Computed values

Formula & Symmetry & System & measured & Functional & Remark & Result \\
\hline
K2PtS2 & Cmc21 & at 4 GPa & K2PtS2 (Immm) at ambient pressure: volume = 23.82 Å³/atom (diffraction) & MACE-MPA-0 (machine-learned potential) & - & cell volume per atom 23 Å³ per atom \\
Ag$_2$B$_2$TeS$_2$Se & C2 & +2.4% biaxial strain in the (001) plane & - & r2SCAN meta-GGA & without LO-TO splitting & highest-frequency Γ mode without LO–TO splitting 635 cm-1 \\
TaNbCo$_6$Al$_4$ & I4/mmm & -2.25% biaxial strain in the (001) plane, other dimensions held & - & r2SCAN meta-GGA & without LO-TO splitting & highest-frequency Γ mode without LO–TO splitting 449 cm-1 \\
LaO & Fddd & - & LaO (NaCl type, Fm-3m): resistivity = 270 μΩ cm (300 K) & DFT (PBEsol) & doubtful & electron-phonon resistivity at 300 K 66 μΩ-cm \\
MgHfPd$_2$ & Fm-3m & - & - & PET-OMat-S (machine-learned potential) & without LO-TO splitting & highest-frequency Γ mode without LO–TO splitting 254 cm-1 \\
ZrPdSi2 & R-3m & - & - & r2SCAN meta-GGA & - & volumetric mass density 6.496 g/cm³; mean nearest-neighbor separation 2.528 Å; lattice parameter a 4.002 Å; c 14.03 Å; avg. NN distance at the Pd site (6 neighbors) 2.445 Å \\
YNiAl$_2$ & P4/mmm & - & - & PET-OMAD-S (machine-learned potential) & - & cell volume per atom 17 Å³ per atom \\
LaZn$_3$Si & I4mm & - & - & r2SCAN meta-GGA & - & electron-phonon resistivity at 300 K 24 μΩ-cm \\
AuBiO$_4$ & I-4 & - & - & DFT (PBEsol) & - & effective mass of electrons 0.50 m_e \\
Rb$_2$CaMgAs$_2$ & P-4m2 & - & - & HSE06 hybrid DFT & doubtful & hole effective mass (harmonic mean over directions) 1.564 m_e \\
ZrTe & Pnma & on the lattice of TiTe & - & SCAN+rVV10 & - & D(E) averaged from about 0.2 eV below to about 0.2 eV above E$_F$ 0.457 states/eV per atom \\
AgPd$_5$Al$_4$ & P4/mmm & - & - & DFT (PBEsol) & - & bulk modulus K 164 GPa \\
Ge$_3$Se$_4$ & Pbam & - & - & mTASK & - & theoretical energy gap 0.0 eV \\
Ti2WAl & P4/mmm & - & - & WC & - & cell volume per atom 16 Å³ per atom \\
Gd$_3$YO$_4$F$_4$ & Cm & - & - & SevenNet-0 (machine-learned potential) & - & cell volume per atom 14 Å³ per atom \\
Na2AgTlBr6 & R3 & - & - & HSE06 hybrid DFT & - & Γ-point frequency of the computational cell's topmost phonon branch 152.7 cm-1 \\
δ-AuSn & P63/mmc & -2.4% biaxial strain in the (0001) plane & - & HSE06 hybrid DFT & - & D(E) averaged from about 0.2 eV below to about 0.2 eV above E$_F$ 0.335 states/eV per atom; mean Fermi speed 11.12 10⁵ m/s; direction-averaged in-plane stress σ$_{ip}$ (positive for tension) -4.076 GPa \\
TaIrSn & F-43m & - & optical gap = 2.4 eV (diffuse reflectance) & evGW0@r²SCAN & - & theoretical energy gap 1.3 eV \\
PdAu2InSb & P3m1 & - & - & HSE06 hybrid DFT & - & formation energy from the elements -0.2 eV atom⁻¹ \\
CdSnGe$_2$O$_6$ & R3 & on the lattice of MgSnGe2O6 & - & vdW-DF3-opt2 & - & theoretical energy gap 1.5 eV \\
YPd$_2$Ge$_2$ & I4/mmm & +1% uniaxial strain along [100] & - & PET-OMat-S (machine-learned potential) & - & frequency of the lowest Γ-point optical mode (negative values denote imaginary frequencies) 75.98 cm-1 \\
Fr$_2$Na$_3$Cl$_5$ & C2/m & - & - & optB86b-vdW & - & theoretical energy gap 4.4 eV \\
YbIn$_2$Sb$_2$ & P-3m1 & - & - & r2SCAN meta-GGA & - & frequency of the lowest Γ-point optical mode (negative values denote imaginary frequencies) 22.87 cm-1 \\
CoPdAg$_2$In & P3m1 & +1.6% biaxial strain in the (0001) plane & - & MACE-MPA-0 (machine-learned potential) & - & frequency of the lowest Γ-point optical mode (negative values denote imaginary frequencies) 68.03 cm-1 \\
Cu2CdTiS4 & I-42m & -1.5% uniaxial strain along [100] & - & DFT (PBEsol) & - & cell volume per atom 19 Å³ per atom \\
Zn$_3$C & R-3m & - & - & PET-OMat-S (machine-learned potential) & - & elastic tensor component C$_{11}$ 94.97 GPa; elastic tensor component C$_{12}$ 32.35 GPa; elastic tensor component C$_{13}$ 32.98 GPa; elastic tensor component C$_{33}$ 73.07 GPa; elastic tensor component C$_{44}$ -2.32 GPa \\
RhNi$_2$Al$_3$ & P4/mmm & - & - & rSCAN & doubtful: it includes the strain energy of another functional's geometry & formation energy from the elements -0.8 eV atom⁻¹ \\
chalcopyrite ZnGeAs$_2$ & - & +2.4% biaxial strain in the (001) plane & - & Hartree-Fock & - & E(ε) − E(0) 9.951 meV atom⁻¹; direction-averaged in-plane stress σ$_{ip}$ (positive for tension) 2.811 GPa \\
La$_2$IrCuC & P4/mmm & - & - & HSE06 hybrid DFT & - & frequency of the lowest Γ-point optical mode (negative values denote imaginary frequencies) 18.60 cm-1 \\
Ir$_5$Ni & P4/mmm & -1% biaxial strain in the (110) plane & - & HSE06 hybrid DFT & - & cell volume per atom 13 Å³ per atom \\
Te$_2$Se & P6$_3$mc & +2% uniaxial strain along [1-100] & - & evGW0@PBEsol & - & theoretical energy gap 0.6 eV \\
LiCd2GaS4 & I-42m & +1.5% biaxial strain in the (001) plane & - & HSE06 hybrid DFT & - & theoretical energy gap 3.1 eV \\